First-principles data

Within HSE06@PBE, TaSbO5 in Cmcm, No. 63 (at 4.5 GPa) is found to have a calculated band gap of 3.58 eV.
ZrGeO4 in Cmmm was studied in PW91, where its calculated band gap equals 1.44 eV.
Within HSE06, Cu2CdSnO4 in P-3m1 (-0.75% biaxial strain in the (0001) plane) is found to have a calculated band gap of 0.00 eV.
As measured, unstrained Mg (P63/mmc) has a band gap of 0 eV (a metal, no gap). Within PBEsol, hexagonal close-packed magnesium metal (-1.2% biaxial strain in the (11-20) plane) is found to have a calculated band gap of 0.00 eV.
WMoSe2Te2 in P3m1, No. 156 was studied in BLYP, where its calculated band gap equals 0.42 eV.
As measured, unstrained VSi2 (P6222) has a band gap of 0 eV (a metal, no gap). Within PBEsol, C40 vanadium disilicide in P6222, No. 180 (+3% biaxial strain in the (0001) plane) is found to have a calculated band gap of 0.00 eV.
BaSc2ZrO6 in P4/mmm, No. 123 (on the lattice of BaAl2ZrO6) was studied in rSCAN, where its calculated band gap equals 1.57 eV.
Within WC, ordered Sc0.5Al0.5N in I41/amd, No. 141 (at 9 GPa) is found to have a calculated band gap of 0.84 eV.
WVO4 in P21/c, No. 14 (spins ferromagnetic) was studied in PBE+U, where its calculated band gap equals 0.00 eV.
KLaZrTiO6 in I-4, No. 82 was studied in PBEsol, where its calculated band gap equals 2.66 eV.
Cd2HgS2Se in P3m1, No. 156 (+1.6% biaxial strain in the (0001) plane, other dimensions held) was studied in PBE, where its calculated band gap equals 0.00 eV.
Within WC, a sheet of ordered Mg0.5Cd0.5Cl2 (+1.5% biaxial strain in its plane) is found to have a calculated band gap of 4.26 eV.
HfGe3O8 in Pmmm was studied in PBE, where its calculated band gap equals 1.04 eV.
alpha-cesium lead tribromide (+3% uniaxial strain along [110], other dimensions held) was studied in LDA, where its calculated band gap equals 1.50 eV.
ordered Sn2.5Ge0.5C2 in Imm2, No. 44 was studied in PBE+D3, where its calculated band gap equals 0.00 eV.
In the lab, AlSb (phase not stated) shows a band gap of 1.6 eV (indirect, conduction minimum near X). wurtzite AlSb in P63mc was studied in HSE06@PBE, where its calculated band gap equals 1.60 eV.
Within HSE06, manganese(II) sulfide (MnS) in I-4m2, No. 119 is found to have a calculated band gap of 3.43 eV.
InAlO2 in I4mm (at 8 GPa) was studied in PBE+D3(BJ), where its calculated band gap equals 2.70 eV.
Within revPBE, HfSnO4 in Cmmm, No. 65 (+0.8% biaxial strain in the (010) plane) is found to have a calculated band gap of 2.35 eV.
Measurements on RbLaS2 (R-3m) find an optical gap of 3.84 eV (at room temperature, from photoluminescence excitation spectra, on an Eu-doped single crystal). RbLaS2 in R-3m, No. 166 (-0.8% uniaxial strain along [0001]) was studied in PBE, where its calculated band gap equals 2.63 eV.
When SiC (P63mc) is measured, the band gap is 3.2 eV (2H). 2H-silicon carbide in P63mc, No. 186 was studied in optB88-vdW, where its calculated band gap equals 2.45 eV.
When Li3Sb (Fm-3m) is measured, the band gap is 1.25 eV (β). Within B3LYP, cubic lithium antimonide is found to have a calculated band gap of 1.69 eV.
Within r2SCAN+rVV10, WMoSTe3 in Pmc21 (+3% biaxial strain in the (001) plane) is found to have a calculated band gap of 0.43 eV.
Pt2Mo-type VNi2 in Immm (+3% uniaxial strain along [100]) was studied in PBEsol, where its calculated band gap equals 0.00 eV.
Experimentally, unstrained CaS (Fm-3m) has a band gap of 4.4 eV (indirect). Within GW (G0W0 from PBE), CaS in Fm-3m (on the lattice of CaSe) is found to have a calculated band gap of 4.47 eV.
BaSrRu2O6 in Amm2 was studied in LDA, where its calculated band gap equals 0.00 eV.
Pb3Ti2SiO9 in P4/mmm, No. 123 was studied in PBE0, where its calculated band gap equals 3.00 eV.
K6Si2O7 in P21/c (+1.5% biaxial strain in the (100) plane) was studied in mBJ, where its calculated band gap equals 6.70 eV.
Ge2N2O in Cmc21 was studied in PBE0, where its calculated band gap equals 4.70 eV.
A sheet of MoS2 (on the lattice of MoSe2) was studied in PBEsol, where its calculated band gap equals 0.95 eV.
In experiments on Se (P3221), the band gap is 1.8 eV (298 K). Within GW (G0W0 from PBEsol), trigonal selenium in P3221, No. 154 is found to have a calculated band gap of 1.60 eV.
In the lab, PbS (Fm-3m) shows a band gap of 0.4 eV (galena). galena (lead(II) sulfide) was studied in PBEsol+SOC (remark: doubtful: the gap is so narrow that the bands may be crossed or inverted), where its calculated band gap equals 0.12 eV.